Formula	Symmetry	System	observed	Method	Remark	Result
Hf₂Zr₂GeO₁₀	R3̄m	-	-	MACE-MPA-0 (machine-learned potential)	-	elastic constant C44 165.2 GPa; Poisson's ratio (Hill) 0.330; polycrystalline longitudinal sound velocity 6.657 km s⁻¹; transverse elastic wave velocity in the polycrystal 3.350 km s⁻¹; elastic-constant Debye temperature T_D 506.0 K
Cs₄TiSnCl₁₂	P4/mmm	at 2 gigapascals	-	LDA	-	volume per atom 25.3 Å³/atom
B2 ZrPt	-	-	-	PBE	-	density of states within about 0.2 eV of the Fermi energy 1.012 states/eV per atom
3C-gallium monophosphide	-	-	highest zone-centre phonon = 367.3 cm⁻¹ (zinc blende, 300 K, Raman scattering)	PBE	without LO-TO splitting	highest optical phonon frequency at Γ 343 cm-1
ZrSiO4	P2/c	on the lattice of ZrTiO4	-	PBEsol	-	average nearest-neighbor distance 1.859 Å; average nearest-neighbor distance at the 6-coordinate Si site 1.912 Å
Pb₂NI	R3̄m	-	-	LDA	-	volume per atom 24.0 Å³/atom
L12 scandium trialuminide	-	at 4 gigapascals	-	PBEsol	-	volume per atom 16.3 Å³/atom
ordered Ta₀.₅Nb₀.₅Sb	Imm2	-	-	SevenNet-0+D3(BJ) (machine-learned potential)	doubtful: it relaxed to a cell whose proportions differ from the given one's by over 8%	formation energy per atom -0.05 eV/atom